Calculated properties

At the DFT-PBEsol level, rutile-type NiF2 (remark: doubtful; without LO-TO splitting) shows a top optical phonon of 434 cm⁻¹.
According to SCAN, ZrTi3Si8 (Amm2) (uniaxial strain ∥ [100]: +1.5%) (remark: doubtful: the average over energy may be far from the value at the Fermi level itself, and can even change the other way) has a density of states within about 0.4 eV of the Fermi level of 0.264 states/eV per atom.
At the PET-MAD-S 1.6 (machine-learned potential) level, In2CS (R-3m) shows a bulk modulus of 105 GPa.
According to DFT (r2SCAN), Sr2NiTl2O6 (I4/mmm) has a net moment of 0.01 μB per atom.
According to DFT-PBEsol, Pt2IrNiSi4 (Pm) has an energy of formation of -0.73 eV per atom.
According to DFT-PBEsol, In3PAs2 (I-4m2) has an energy relative to the C2221 order of 1.632 meV/atom.
Experiment gives In2O3 (cubic bixbyite, Ia-3) a band gap of 2.7 eV (single crystal, photoemission). At the DFT-PBE level, In2O3 (R-3) shows a computed smallest direct gap of 0.927 eV.
According to DFT-PBE, LuSc2CoSi3 (C2/m) has a lattice constant a of 9.974 Å, a lattice constant b of 4.036 Å, a lattice constant c of 12.92 Å and a β of the conventional cell of 111.3 °.
According to DFT-PBE, a sheet of Ga2SeTe2 (on the lattice of Sb2SeTe2) (remark: without LO-TO splitting) has a top optical phonon of 174 cm⁻¹.
According to DFT-PBEsol, A15 V3Si ((001) in-plane biaxial strain of +3%, no out-of-plane cell relaxation) (remark: doubtful) has an energy relative to the unstrained cell of 27.92 meV/atom.
At the PET-OMat-S (machine-learned potential) level, C15 SrPd2 (remark: without LO-TO splitting) shows a top optical phonon of 198 cm⁻¹.
According to revPBE, Ge2SSe3 (C2) (remark: doubtful) has a hole mass (harmonic mean over directions) of 1.421 m_e.
According to vdW-DF-cx, Li4SiO4 (Cmcm) has a hole mass (harmonic mean over directions) of 2.622 m_e.
At the DFT-PBEsol level, a sheet of CdCl2 (biaxial strain ε∥ = +1.6%) shows a computed smallest direct gap of 3.936 eV.
According to DFT-PBE, CdS (F-43m) (at the lattice parameters of CdSe) has a mean distance to the nearest neighbour of 2.683 Å and a mean distance from the S site to its 4 nearest neighbours of 2.683 Å.
According to DFT-PBEsol, Ni2PCl (P3m1) has a lattice constant a of 3.105 Å, a lattice constant c of 7.051 Å, a density of 5.186 g/cm³ and a mean distance to the nearest neighbour of 2.147 Å.
When BiNbO4 (P-1) is measured, the band gap is 3.36 eV (powder, diffuse reflectance). According to PBE0, BiNbO4 (Cmmm) has a computed smallest direct gap of 2.998 eV.
At the DFT (r2SCAN) level, RuCrCN (P63mc) shows a lattice constant a of 2.800 Å, a lattice constant c of 10.81 Å, a density of 8.102 g/cm³, a mean distance to the nearest neighbour of 1.989 Å, a shortest distance from C to its first shell of neighbours of 2.052 Å and a longest distance from C to its first shell of neighbours of 2.141 Å.
At the DFT-PBEsol level, NbWO5 (I4mm) shows a volume of 18.3 Å³ per atom.
At the DFT (r2SCAN) level, WNi (P4/mmm) shows a density of states within about 0.2 eV of the Fermi level of 0.836 states/eV per atom and a mean Fermi velocity of 4.357 10⁵ m/s.
At the DFT-PBEsol level, GeSn2N4 (P21/m) (+1% uniaxial strain along [001]) shows a lattice constant a of 8.507 Å, a lattice constant b of 3.304 Å, a lattice constant c of 8.692 Å, a density of 5.715 g/cm³, a mean distance to the nearest neighbour of 1.923 Å and a shortest distance from N to its first shell of neighbours of 1.832 Å.
At the PBE+D4 level, KLaBi (I4/mmm) (+4.5% shear strain between [001] and [100]) shows a density of states within about 0.2 eV of the Fermi level of 0.668 states/eV per atom.
According to TPSS, CdI2-type HfS2 has a computed smallest direct gap of 1.877 eV.
At the SCAN level, Ru2Co2PtSi10 (R3m) (remark: doubtful: it includes the strain energy of another functional's geometry) shows an energy of formation of -0.40 eV per atom.